Simulation summary

According to PBE+D3(BJ), ordered W$_{0.5}$Mo$_{0.5}$Te$_2$ [Pmn2$_1$, #31] has a lattice parameter a of 3.488 Å, a unit-cell edge length b of 6.288 Å, a c-axis lattice parameter of 13.44 Å, a mass density of 8.904 g/cm3, an average nearest-neighbor distance of 2.740 Å and an average interlayer spacing of 6.718 Å.

At the PBEsol level, B substituting for C (B$_{\mathrm{C}}$) (site 1 of 7) in 21R-SiC [R3m, #160] (14.3% B) shows a lattice parameter a of 3.089 Å, a c-axis lattice parameter of 54.14 Å, a ⟨d$_{NN}$⟩ (dopant site, 4-fold coordination) of 2.006 Å and a per-atom volume change ΔV/V$_0$ of 2.875 %.

According to PBE+D3(BJ), As substituting for S (As$_{\mathrm{S}}$) (site 1 of 2) in TaS$_2$ [R$\bar{3}$m, #166] (1 in 16) has a lattice parameter a of 3.334 Å, a c-axis lattice parameter of 35.34 Å, a ⟨d$_{NN}$⟩ (dopant site, 3-fold coordination) of 2.600 Å and a per-atom volume change ΔV/V$_0$ of 0.287 %.

At the PBEsol level, LuVS$_4$ [I4$_1$/amd, #141] shows a lattice parameter a of 8.721 Å and a c-axis lattice parameter of 7.064 Å.

According to PBEsol, Fe substituting for Ga (Fe$_{\mathrm{Ga}}$) (next to 2 As and 2 Sb) in Ga$_3$As$_2$Sb [Imm2, #44] (16.7% Fe) has a lattice parameter a of 4.002 Å, a unit-cell edge length b of 12.26 Å, a c-axis lattice parameter of 5.892 Å, a ⟨d$_{NN}$⟩ (dopant site, 4-fold coordination) of 2.406 Å and a per-atom volume change ΔV/V$_0$ of -2.718 %.

According to PBE, Ge substituting for Ga (Ge$_{\mathrm{Ga}}$) in tetragonal AgGaS$_2$ (1 in 8) has a lattice parameter a of 5.792 Å, a c-axis lattice parameter of 10.76 Å, a ⟨d$_{NN}$⟩ (dopant site, 4-fold coordination) of 2.420 Å and a per-atom volume change ΔV/V$_0$ of 1.024 %.

According to PBE, Sb substituting for Cd (site 2 of 3) in Cd3HgS3Se [P3m1] (1 in 12) has a lattice parameter a of 4.312 Å, a c-axis lattice parameter of 13.87 Å, a ⟨d$_{NN}$⟩ (dopant site, 4-fold coordination) of 2.680 Å and a per-atom volume change ΔV/V$_0$ of 2.486 %.

Experiment gives BaSiN2 (Cmce) a = 5.605, b = 11.361, c = 7.585 Å (150 K, X-ray diffraction, on the paper's own axes). At the PBEsol level, BaSiN2 [Cmce] shows a lattice parameter a of 5.607 Å, a unit-cell edge length b of 11.35 Å, a c-axis lattice parameter of 7.565 Å, a mass density of 5.338 g/cm3, an average nearest-neighbor distance of 1.998 Å and a shortest interatomic contact of 1.722 Å.

Experiment gives SnO2 (phase not stated) a density of 6950 kg/m³ (tetragonal). At the r²SCAN+D3(BJ) level, SnO$_2$ [P6$_3$mc, #186] shows a lattice parameter a of 3.206 Å, a c-axis lattice parameter of 8.671 Å, a mass density of 6.484 g/cm3, an average nearest-neighbor distance of 2.094 Å and an average interlayer spacing of 4.336 Å.

According to PBEsol, Co4Pt3Pd [Cmmm] has a lattice parameter a of 5.300 Å, a unit-cell edge length b of 14.65 Å and a c-axis lattice parameter of 2.648 Å.

According to r2SCAN, ordered Si$_{0.5}$Ge$_{0.5}$ [Pmma, #51] has a lattice parameter a of 3.922 Å, a unit-cell edge length b of 3.926 Å, a c-axis lattice parameter of 5.548 Å, a mass density of 3.915 g/cm3, an average nearest-neighbor distance of 2.386 Å and an average distance d$_{avg}$ from Si to the 4 nearest atoms of 2.386 Å.

According to r2SCAN, ordered Hf$_{0.5}$Zr$_{0.5}$O$_2$ [Pmn2$_1$, #31] has a lattice parameter a of 3.233 Å, a unit-cell edge length b of 9.688 Å and a c-axis lattice parameter of 4.845 Å.